Computed values

* hexagonal Ba₂Zn₂SnAs (P6̄m2): TPSS density of states within about 0.2 eV of the Fermi level 0.756 states/eV per atom
* IrGe (R-3m): r2SCAN density of states within about 0.2 eV of the Fermi level 0.451 states/eV per atom, mean Fermi velocity 6.865 10⁵ m/s, Drude plasma energy (mean over directions) 6.704 eV, Drude plasma energy (in the basal plane) 7.604 eV, Drude plasma energy (along c) 4.379 eV, resistivity times mean free path, ρλ (mean over directions) 9.242 10⁻¹⁶ Ω m²
* trigonal ordered Sn₀.₂₅Ge₀.₁₂₅Si₀.₆₂₅ (P3m1), +1.6% biaxial strain in the (0001) plane, other dimensions held: r2SCAN density of states within about 0.2 eV of the Fermi level 0.038 states/eV per atom, energy relative to the unstrained cell 6.744 meV/atom, mean in-plane stress, positive in tension 2.756 GPa
* monoclinic Hg₂Al (P2₁/m): N12 density of states within about 0.2 eV of the Fermi level 0.361 states/eV per atom
* tetragonal RuPt (P4/nmm): WC density of states within about 0.2 eV of the Fermi level 0.876 states/eV per atom, mean Fermi velocity 5.275 10⁵ m/s
* monoclinic InAlSe₂Te (Cm), -0.8% biaxial strain in the (001) plane: LDA density of states within about 0.2 eV of the Fermi level 0.108 states/eV per atom
* rhombohedral Al₅N₂P₂Sb (R3m), +2.25% uniaxial strain along [11-20]: HSE06 density of states within about 0.2 eV of the Fermi level 0.128 states/eV per atom, uniaxial stress, positive in tension 1.917 GPa
* hexagonal Mg₆CuGa₂ (P6̄2m): optB88-vdW density of states within about 0.2 eV of the Fermi level 0.392 states/eV per atom
* monoclinic Mn₂GaC (C2/m): r2SCAN density of states within about 0.2 eV of the Fermi level 0.348 states/eV per atom, mean Fermi velocity 3.967 10⁵ m/s, spin polarisation near the Fermi level -29.27 %, largest spin moment on one atom 2.531 μB [observed: Mn2GaC (P63/mmc): ordered moment 1.51 μB (film, 150 nm, for Mn, 300 K, neutron diffraction)]
* monoclinic V₄C₃ (C2/m): r2SCAN density of states within about 0.2 eV of the Fermi level 0.553 states/eV per atom, energy relative to the Cmmm structure 36.50 meV/atom
* trigonal RuIr₂ (P3̄m1): PBEsol+SOC density of states within about 0.2 eV of the Fermi level 0.914 states/eV per atom
* orthorhombic V₄WRu (Cmmm): PBEsol density of states within about 0.2 eV of the Fermi level 0.500 states/eV per atom
* tetragonal Ba₂NbS₂Se₂ (I4/mmm): TPSS density of states within about 0.2 eV of the Fermi level 0.549 states/eV per atom
* Ag, +2% uniaxial strain along [110], other dimensions held: TASK density of states within about 0.2 eV of the Fermi level 0.245 states/eV per atom, mean Fermi velocity 15.64 10⁵ m/s, Drude plasma energy (mean over directions) 9.600 eV, resistivity times mean free path, ρλ (mean over directions) 8.570 10⁻¹⁶ Ω m² [observed: unstrained Ag (Fm-3m): plasma energy 9.2 eV (Drude plasma energy)]
* monoclinic InGa₂AlN₂Sb₂ (Pm): r2SCAN+SOC density of states within about 0.2 eV of the Fermi level 0.275 states/eV per atom
* hexagonal AlTe (P6₃/mmc): LDA density of states within about 0.2 eV of the Fermi level 0.277 states/eV per atom, mean Fermi velocity 5.508 10⁵ m/s